Computed values

cubic NiCsO<sub>2</sub> [Fd-3m] | r²SCAN+U | magnetic moment 0.00 μB/atom
rhombohedral MnNiAc<sub>2</sub>O<sub>6</sub> [R-3] | B3LYP | magnetic moment 0.50 μB/atom
tetragonal Hg<sub>2</sub>Cu<sub>2</sub>ZrMg<sub>3</sub> [P4mm] | r2SCAN | magnetic moment 0.00 μB/atom
LiMgCu2P2 [P-3m1] | PBE | magnetic moment 0.00 μB/atom
orthorhombic Rb<sub>2</sub>Te [Pbcm] | r2SCAN | magnetic moment 0.00 μB/atom
orthorhombic AuS<sub>2</sub>I [Pnnm] | r²SCAN+D4 | magnetic moment 0.00 μB/atom
KErO2 [R-3m] | HSE06 (remark: 4f moments left out) | magnetic moment 0.00 μB/atom
sulvanite VCu<sub>3</sub>S<sub>4</sub> [P-43m] | r2SCAN | magnetic moment 0.00 μB/atom
monoclinic Li<sub>2</sub>BO<sub>2</sub> [C2/m] | HSE06 | magnetic moment 0.00 μB/atom
tetragonal MnF<sub>3</sub> [P4/mbm] | r²SCAN+U | magnetic moment 1.00 μB/atom
monoclinic Ga<sub>2</sub>Mg<sub>2</sub>O<sub>5</sub> [Cm] | r2SCAN | magnetic moment 0.00 μB/atom
LiSrAs [Pnma] | PBE | magnetic moment 0.00 μB/atom
rhombohedral MnNiS<sub>2</sub> [R3m] | r2SCAN | magnetic moment 0.76 μB/atom
Sc4Sn3S12 [P2/m] | r2SCAN | magnetic moment 0.00 μB/atom
K4Au5Sn [Cm] | r2SCAN | magnetic moment 0.00 μB/atom
orthorhombic Fe<sub>5</sub>TiSi<sub>4</sub> [Immm] | PBE | magnetic moment 0.00 μB/atom
Al2SnTe4 [C2/c] | r²SCAN+rVV10 | magnetic moment 0.00 μB/atom
monoclinic SnLi<sub>2</sub>O<sub>3</sub> [C2/m] | r²SCAN+U | magnetic moment 0.00 μB/atom
monoclinic BiMnO<sub>5</sub>As [C2/c] | r²SCAN+U | magnetic moment 0.00 μB/atom
quaternary Heusler GaCoFeMn [F-43m] | r2SCAN (remark: the magnetic order is undecided) | magnetic moment 0.00 μB/atom [experiment: saturation moment per atom 0.8025 μB (5 K, SQUID magnetometry)]
orthorhombic IrFe<sub>2</sub>O<sub>6</sub> [Pnn2] | r²SCAN+U | magnetic moment 0.00 μB/atom
cubic IrRhGd<sub>2</sub> [Fm-3m] | r2SCAN | magnetic moment 3.46 μB/atom
CaBe2N2 [I4/mcm] | r2SCAN | magnetic moment 0.00 μB/atom
GeH4 [P212121] | r²SCAN+D4 | magnetic moment 0.00 μB/atom
trigonal GaCs<sub>2</sub>H<sub>3</sub> [P-3m1] | HSEsol | magnetic moment 0.00 μB/atom
tetragonal Pt<sub>8</sub>V [I4/mmm] | PBE | magnetic moment 0.00 μB/atom
monoclinic Dy<sub>2</sub>O<sub>3</sub> [C2/m] | PBEsol (remark: 4f moments left out) | magnetic moment 0.00 μB/atom
tetragonal In<sub>5</sub>RhLa [P4/mmm] | r2SCAN | magnetic moment 0.00 μB/atom
rhombohedral Mn<sub>3</sub>Ag<sub>2</sub>O<sub>8</sub> [R3m] | r²SCAN+U | magnetic moment 0.54 μB/atom
monoclinic PaKOF<sub>4</sub> [C2/m] | r²SCAN+rVV10 | magnetic moment 0.00 μB/atom
monoclinic AlSiS<sub>3</sub> [C2/m] | r²SCANh | magnetic moment 0.00 μB/atom
Si3B4O12 [R3] | PBE | magnetic moment 0.00 μB/atom